Simulation summary

DFT-r2SCAN predicts that GaPd6Zr [Cmmm] (ordered Cmmm structure) has a heat of formation of -0.67 eV/atom.

DFT-PBEsol gives wurtzite-stannite Cu2MgSiS4 ((100)-plane biaxial strain: -0.75%) a volume per atom of 18.2 Å3/atom. In the lab, unstrained Cu2MgSiS4 (Pmn21) shows a volume of 18.83 Å³/atom (293 K, diffraction).